Calculated properties

MgInAlO<sub>4</sub> (R3m), +1% uniaxial strain along [0001]
functional: MS0
average volume per atom: 11 Å³/atom

CdFe<sub>2</sub>SiP (I4mm)
functional: HISS
average volume per atom: 13 Å³/atom

Ba4SiGeO8 (Pmn21), at 8 GPa
functional: HSE06 hybrid DFT
average volume per atom: 15 Å³/atom

K<sub>2</sub>NaAuO (P4/mmm)
functional: MACE-MPA-0 (machine-learned potential)
average volume per atom: 26 Å³/atom

Ga<sub>4</sub>NP<sub>2</sub>As (Pm)
functional: HSE06 hybrid DFT
average volume per atom: 18 Å³/atom

rhombohedral TlAsSe₂ (R3m)
functional: DFT (PBEsol)
average volume per atom: 25 Å³/atom
experiment: TlAsSe2 (P21/c): volume = 27.29 Å³/atom (293 K, diffraction)

RuPdNi<sub>2</sub>Si<sub>2</sub> (P4mm)
functional: HSE06 hybrid DFT
average volume per atom: 12 Å³/atom

IrGeSe4 (P-1)
functional: r2SCAN+D3(BJ)
average volume per atom: 22 Å³/atom

Zr3IrNi2Zn3 (P-62m)
functional: MACE-MPA-0 (machine-learned potential)
average volume per atom: 16 Å³/atom

Ag (Fm-3m), +0.75% biaxial strain in the (110) plane
functional: DFT-LDA
average volume per atom: 16 Å³/atom
experiment: unstrained Ag (Fm-3m): volume = 16.87 Å³/atom (diffraction)

SrCu<sub>4</sub>P<sub>2</sub> (R-3m)
functional: TM
average volume per atom: 15 Å³/atom

ZrNb<sub>2</sub>C<sub>2</sub> (R-3m)
functional: BEEF-vdW
average volume per atom: 14 Å³/atom

ordered GaP<sub>0.25</sub>As<sub>0.75</sub> (P3m1)
functional: BEEF-vdW
average volume per atom: 23 Å³/atom

SrCa<sub>2</sub>In<sub>2</sub>As<sub>4</sub> (C2/m)
functional: DFT (PBEsol)
average volume per atom: 28 Å³/atom

PbHfO<sub>3</sub> (R3m), -2.25% biaxial strain in the (0001) plane
functional: HSE06 hybrid DFT
average volume per atom: 14 Å³/atom
experiment: unstrained PbHfO3 (Pbam): volume = 14.10 Å³/atom (100 K, diffraction)

ordered Cs<sub>0.5</sub>Rb<sub>1.5</sub>CuO<sub>2</sub> (Amm2)
functional: DFT (PBEsol)
average volume per atom: 23 Å³/atom

BiSc<sub>3</sub>In<sub>2</sub>N<sub>6</sub> (P3m1)
functional: r2SCAN meta-GGA
average volume per atom: 13 Å³/atom

ZrNb<sub>2</sub>Si<sub>2</sub> (P4/mbm)
functional: HSE06 hybrid DFT
average volume per atom: 16 Å³/atom

Ag<sub>2</sub>ZnI<sub>4</sub> (I-4)
functional: r2SCAN+SOC
average volume per atom: 36 Å³/atom

BeCu<sub>2</sub>GeSe<sub>3</sub>S (Cm)
functional: HSE06 hybrid DFT
average volume per atom: 20 Å³/atom

tetragonal PbMgK₂Te₄ (I4̄2m)
functional: vdW-DF2
average volume per atom: 38 Å³/atom

double perovskite K<sub>2</sub>LiScF<sub>6</sub>
functional: DFT (PBEsol)
average volume per atom: 13 Å³/atom

zinc-blende GaN (F-43m), +3% uniaxial strain along [111]
functional: r2SCAN meta-GGA
average volume per atom: 12 Å³/atom
experiment: unstrained GaN (P63mc): volume = 11.52 Å³/atom (diffraction)

PtNiCuAl3 (P4mm)
functional: DFT (PBEsol)
average volume per atom: 13 Å³/atom

K<sub>5</sub>CuSbAs (R3m)
functional: r2SCAN+D3(BJ)+SOC
average volume per atom: 32 Å³/atom

NaLuBi<sub>2</sub>O<sub>6</sub> (R3)
functional: r2SCAN meta-GGA
average volume per atom: 15 Å³/atom

AuBr<sub>3</sub> (P-1), at 4.5 GPa
functional: PBEsol+D3(BJ)
average volume per atom: 24 Å³/atom
experiment: AuBr3 (P21/c) at ambient pressure: volume = 30.66 Å³/atom (diffraction)

MnPt<sub>5</sub> (Cmmm)
functional: r2SCAN meta-GGA
average volume per atom: 15 Å³/atom

BeZnTe<sub>2</sub> (Pmc2<sub>1</sub>)
functional: optB88-vdW
average volume per atom: 26 Å³/atom

monoclinic Hg₂Cd₄TeSSe₄ (Cm)
functional: r2SCAN+D3(BJ)
average volume per atom: 29 Å³/atom

AgIn2 (Fm-3m)
functional: DFT (PBEsol)
average volume per atom: 24 Å³/atom
experiment: AgIn2 (I4/mcm): volume = 22.17 Å³/atom (diffraction)

InAl3Sb2P2 (P3m1)
functional: PET-OMat-S (machine-learned potential)
average volume per atom: 27 Å³/atom